Simulation summary

Crystal  Symmetry  Method  Result  measured
Eu3WO6(BO3)  P6_3  DFT (r2SCAN)  absolute local spin moment on Eu including SOC 5.93 μ_B; total spin magnetization with SOC 17.92 μB per formula unit  -
CsTlHgCl4  P21/m  r2SCAN+rVV10  computed VBM–CBM gap 3.11 eV  -
Pd3Au2In3  P6_3/mcm  DFT (r2SCAN)  per-atom electron population of the occupied In(5p) states 2.0; centre of gravity of the occupied In 5p states with respect to the Fermi energy -3.44 eV  -
Sr2HfVO6  C2/m  r2SCAN+U  stiffness matrix element C44 82.9 GPa; stiffness matrix element C55 87.2 GPa; stiffness matrix element C66 77.4 GPa; stiffness matrix element C15 16.2 GPa; stiffness matrix element C25 -6.6 GPa; stiffness matrix element C35 -17.1 GPa  -
FeCoIr2  I-4m2  DFT (r2SCAN)  C_abs/V of a small sphere in water (400–700 nm) 7.7 μm²/μm³; C_abs/V of a small sphere in water (700–1350 nm) 3.3 μm²/μm³  -
Sr5Ag2F12  C2/m  DFT (r2SCAN)  band gap pressure coefficient 4.7 meV/GPa; computed bandgap volume deformation potential α_V -0.22 eV; computed V(∂E_g^dir/∂V) -0.22 eV; B 47.7 GPa  -
TbPd2Ga  Pnma  DFT (r2SCAN)  ρ × λ (worst axis) 23.2 ×10⁻¹⁶ Ω m²  -
K3IrF7  Cm  DFT (r2SCAN)  d_NN(Ir–F) 1.93 Å; d_NN(K–F) 2.55 Å  -
MgPd5Cu2  I4/mmm  DFT (r2SCAN)  average volume of magnesium atoms by Bader partitioning 5.2 Å³; average volume of palladium atoms by Bader partitioning 16.8 Å³; average volume of copper atoms by Bader partitioning 12.2 Å³  -
C20H16N2O8  P-1  r2SCAN+rVV10  average volume per atom 9.4 Å³/atom  volume 10.12 Å³/atom (295 K, diffraction)
CaCo2Ga5  Immm  DFT (r2SCAN)  d_NN(Co–Ga) 2.26 Å; d_NN(Ca–Ga) 3.25 Å  -
SrCuF6  P-1  DFT (r2SCAN)  Pugh ratio (K/G) 2.28; longitudinal speed of sound 4.29 km/s; shear-wave speed c_s 2.26 km/s; average speed of sound 2.52 km/s; characteristic Debye temperature Θ 327 K; minimum lattice thermal conductivity κ_min 0.93 W/m·K  -
Ba3ScP3  Pnma  r2SCAN+rVV10  band gap pressure coefficient -7.9 meV/GPa; computed bandgap volume deformation potential α_V 0.29 eV; computed V(∂E_g^dir/∂V) 1.60 eV; B 37.3 GPa  -
Ca2Pd2Cu  Immm  DFT (r2SCAN)  shear modulus of elasticity 29.3 GPa; elastic modulus 77.6 GPa; Poisson ratio 0.32; density 5.77 g/cc; B 71.9 GPa; universal anisotropy factor A_U 0.72  -
MgCr3O(PO4)3  P21/m  r2SCAN+U  spin splitting between the valence band edges 0.57 eV; opposite-spin CBM relative to the overall CBM 0.00 eV  -
BaZn2(BO3)2  P-1  DFT (r2SCAN)  E_f -2.40 eV/atom  -